DFT results

[LAK] Pd [Fm-3m]: cell volume per atom = 16.3 Å3/atom [experimental value: volume = 14.75 Å³/atom (diffraction)]
[rev-vdW-DF2] InB2N2Sb [P3m1], at 3 GPa: cell volume per atom = 11.8 Å3/atom
[SCAN] LaYO3 [P3m1], -0.75% uniaxial strain along [0001] (remark: doubtful): harmonic mean of the directional hole effective masses = 1.206 m_0
[GGA-PBEsol] SrTiN2 [P4/nmm], at 10 GPa: ΔV/V_0 = -6.472 %
[GGA-PBEsol] CdSn3O4, sheet (remark: doubtful): IP = 4.51 eV
[PBE+D3(BJ)] TiSn3S3Se5 [P3m1], -0.5% biaxial strain in the (0001) plane (remark: doubtful: the gap is so narrow that the bands may be inverted): harmonic mean of the directional hole effective masses = 0.311 m_0
[GGA-PBE] MnFePd6 [P4/mmm], on the lattice of MnFeNi6: density of states within about 0.2 eV of the Fermi energy = 0.683 states/eV per atom, spin polarization near the Fermi level = -8.29 %, largest on-site spin moment = 3.403 Bohr magnetons
[r2SCAN meta-GGA] Al6As2PSb3 [P31m]: cell volume per atom = 25.6 Å3/atom
[PET-OMAD-S+D3(BJ) (machine-learned potential)] CuBiSbCl [R3m], at 1 GPa: cell volume per atom = 26.2 Å3/atom
[revTPSS] TaHfC [P3m1]: formation energy from the elements = -0.69 eV per atom
[SevenNet-0 (machine-learned potential)] Sr3YSi8 [R32] (remark: without LO-TO splitting): highest Γ-point phonon frequency = 372 cm-1
[GGA-PBEsol] Mn2AlTaO6 [Fm-3m] (remark: not the ground state): magnetic moment per atom = 1.00 μB per atom